First-principles data

Compound	Space group	System	Theory	Remark	Result	experiment
PdNiZn2	No. 47	shear strain of +2.4% between the [100] and [001] directions	PET-OMat-S (machine-learned potential)	-	energy relative to the unstrained cell 1.497 meV/atom; shear stress 1.479 GPa	-
TiO2(B)	-	(001)-plane biaxial strain: +2.4%, cell clamped out of plane	GFN1-xTB (tight binding)	doubtful	hole mass (harmonic mean over directions) 3.915 m_e	unstrained TiO2 (anatase, I41/amd): hole mass 0.8 m_e (298 K)
Hf2V3N5	No. 166	-	GGA-PBEsol	-	lattice constant a 3.025 Å; lattice constant c 36.40 Å; density 10.01 g/cm³; mean distance to the nearest neighbour 2.115 Å; shortest distance from N to its first shell of neighbours 2.071 Å; longest distance from N to its first shell of neighbours 2.210 Å	-
RbBiO2	No. 166	-	GW (G0W0@PBE)	-	computed band gap 1.45 eV	-
Mn2OS	No. 166	AFM, alternating (10-10) planes	LDA (VWN)	doubtful: it includes the strain energy of another functional's geometry	energy relative to the ferromagnetic start 69.73 meV per Mn atom	-
Mg2SnGeO6	No. 146	-	RPBE	-	mean electron effective mass 0.30 electron masses	-
FePtNi2	R-3m	+1% uniaxial strain along [0001]	EAM (force field)	-	volume 12.0 Å³ per atom	-
w-BAs	-	-	revPBE+D3	-	volume 13.8 Å³ per atom	BAs (F-43m): volume 13.63 Å³/atom (diffraction)
Sr2MgSn2O7	P-421m	-	LAK	-	mean electron effective mass 0.41 electron masses	-
gamma-CuI	F-43m	-	revTPSS	-	shear modulus (Hill average) 13.96 GPa; Young's modulus (Hill average) 37.86 GPa; elastic constant C11 54.61 GPa; elastic constant C12 38.63 GPa; elastic constant C44 20.28 GPa	C11 45.1 GPa (sphalerite), C12 30.7 GPa (sphalerite), C44 18.2 GPa (sphalerite)
Mg2CdZn3O6	No. 156	-1% (11-20) biaxial strain	GGA-PBE	-	volume 10.4 Å³ per atom	-
MgZnO2	No. 122	+1% (100) biaxial strain	HSE06@PBE	-	computed smallest direct gap 3.758 eV	MgZnO2 (alloy, P63mc): band gap 4.5 eV (film)
HgSiO3	C2/m	at 2 GPa	GGA-PBEsol	-	computed smallest direct gap 0.500 eV	-
CaZrO2F2	No. 160	-	GGA-PBEsol	doubtful	hole mass (harmonic mean over directions) 5.557 m_e	-
Sn4GeSiO8	No. 156	-	GGA-PBEsol	doubtful	mean electron effective mass 0.87 electron masses	-
Ba2HfTe4	I4/mmm	+2.4% biaxial strain in the (001) plane, other dimensions held	PET-OMat-S (machine-learned potential)	-	energy relative to the unstrained cell 10.83 meV/atom; mean in-plane stress, positive in tension 1.768 GPa	-
vacancy-ordered double perovskite Rb2SnCl6	Fm-3m	+3% uniaxial strain along [110], other dimensions held	r²SCAN	-	mean electron effective mass 0.55 electron masses	-
W2CoPtP2	No. 31	-	r²SCAN	-	computed band gap 0.00 eV	-
FeSbO4	Cmmm	-	r²SCAN	-	largest spin moment on one atom 3.943 μB	-
Ge3S2Se	P-3m1	-	GGA-PBE	-	lowest optical phonon at the zone centre (negative if imaginary) -117.8 cm⁻¹	-
WFeB	No. 62	-	GGA-PBE	-	volume 10.4 Å³ per atom	-
Sn2Zn5S6Se	No. 160	-	GGA-PBE	doubtful: the gap is so narrow that the bands may be inverted	mean electron effective mass 0.87 electron masses	-
Li2TaNbO6	No. 5	-	GGA-PBE	doubtful: it includes the strain energy of another functional's geometry	formation energy -2.59 eV per atom	-
W3MoSe8	Imm2	-0.75% biaxial strain in the (010) plane	PET-MAD-S 1.6+D3(BJ) (machine-learned potential)	-	volume 20.5 Å³ per atom	-
Ni2Cu5	No. 12	+3.6% (001) biaxial strain	CHGNet 0.3.0 (machine-learned potential)	-	energy relative to the unstrained cell 10.14 meV/atom; mean in-plane stress, positive in tension 3.638 GPa	-
K2CdZnSb2	No. 187	-	GGA-PBEsol	doubtful	elastic constant C13 7.58 GPa; elastic constant C33 23.81 GPa; elastic constant C44 10.84 GPa	-
MgZn4S4Se	No. 160	[0001] axis strained uniaxially by +4.5%	GGA-PBE	-	mean electron effective mass 0.16 electron masses	-
WMoSSe3	No. 156	-	GGA-PBE	doubtful: it includes the strain energy of another functional's geometry	formation energy -0.66 eV per atom	-
GaAl2PAs2	No. 156	-1% (0001) biaxial strain	PBEsol+D3	-	computed smallest direct gap 1.433 eV	-
Ga4Al3As7	R3m	R3m order with 14% unlike pairs	PET-MAD-S 1.6+D3(BJ) (machine-learned potential)	-	lowest optical phonon at the zone centre (negative if imaginary) 36.05 cm⁻¹	-
SrLiMnAs2	No. 119	-	PET-OMat-S (machine-learned potential)	without LO-TO splitting	highest zone-center phonon frequency 403 cm⁻¹	-
NbMo	No. 65	-	DFT-LDA	-	formation energy -0.08 eV per atom	-